DFT results

PBEsol+DMFT predicts that Mn6Te5S (R32) (remark: not the ground state) has a computed band gap of 0.0 eV.
HSE06 predicts that AuCuSb2O2Se2 (P-4m2, tetragonal) has a computed band gap of 0.5 eV.
HSE06 predicts that beta-cristobalite silicon(IV) oxide (I-42d, tetragonal) (+2.25% shear strain between [100] and [001]) has a computed band gap of 7.6 eV. As measured, unstrained SiO2 (amorphous, fused silica) has a band gap of 9.0 eV (298 K).
HSE06 gives CoPd5C2 (C2, monoclinic) a computed band gap of 0.0 eV.
r²SCAN+D4 gives ordered Zn4Al0.5Ga0.5 (C2/m, monoclinic) (-1.5% biaxial strain in the (001) plane) a computed band gap of 0.0 eV.
rev-vdW-DF2 predicts that ordered In0.5Ga0.5Te0.5S0.5 (Cm, monoclinic) (Cm order with 50% unlike pairs) has a computed band gap of 0.3 eV.
HSE06 gives BaAgCuBi2 (P4/nmm, tetragonal) a computed band gap of 0.0 eV.
optPBE-vdW gives ZrSnPtS6 (P3m1) a computed band gap of 0.6 eV.
HSE06 gives BaSrAl4S8 (C222) (-2% biaxial strain in the (100) plane) a computed band gap of 4.8 eV.
HSE06 predicts that UCo2Ni2Sn (Imm2) (+3.6% biaxial strain in the (100) plane) has a computed band gap of 0.0 eV.
HSE06+D3 predicts that C4H10N4Se2 (P-1) (at 4 GPa) has a computed band gap of 3.8 eV.
DD-r²SCANH gives NaPbSeF (P4/nmm, tetragonal) a computed band gap of 2.7 eV.
ωB97X predicts that SrMnWO6 (P312, trigonal) has a computed band gap of 8.8 eV.
HSE06 gives SbInO3 (Pnma) (+2.4% shear strain between [010] and [001]) a computed band gap of 2.9 eV.
r²SCAN predicts that BaCoO2 (Cmme, orthorhombic) (+1.5% biaxial strain in the (010) plane) has a computed band gap of 0.5 eV.
HSE03 gives HfWS2Te2 (P3m1, trigonal) a computed band gap of 0.0 eV.
HSE03 gives CuGaSnSe4 (I-4, tetragonal) a computed band gap of 1.4 eV. As measured, CuGaSnSe4 (tetragonal) has a band gap of 1.42 eV.
optPBE-vdW predicts that ordered Mg0.25Cd0.75Se (P21/m, monoclinic) (on the lattice of MgCd3S4) has a computed band gap of 0.0 eV.
SCAN gives C4H7BrINS2 (Cc) a computed band gap of 2.7 eV.
HSE06 gives pyrochlore Lu2Zr2O7 a computed band gap of 3.9 eV.
HSE12s gives ordered Sn0.5Ge0.5S0.5Se1.5 (P3m1, trigonal) (+0.8% biaxial strain in the (0001) plane) a computed band gap of 0.6 eV.
HSE06 gives ZrPdSi (P-62m) a computed band gap of 0.0 eV.
r²SCANh gives ordered Mg0.5Cd0.5BeTe2 (P3m1, trigonal) a computed band gap of 2.6 eV.
r²SCAN predicts that skutterudite LaRu4Sb12 (-0.75% uniaxial strain along [001]) has a computed band gap of 0.0 eV. When unstrained LaRu4Sb12 (Im-3) is measured, the band gap is 0 eV (a metal, no gap).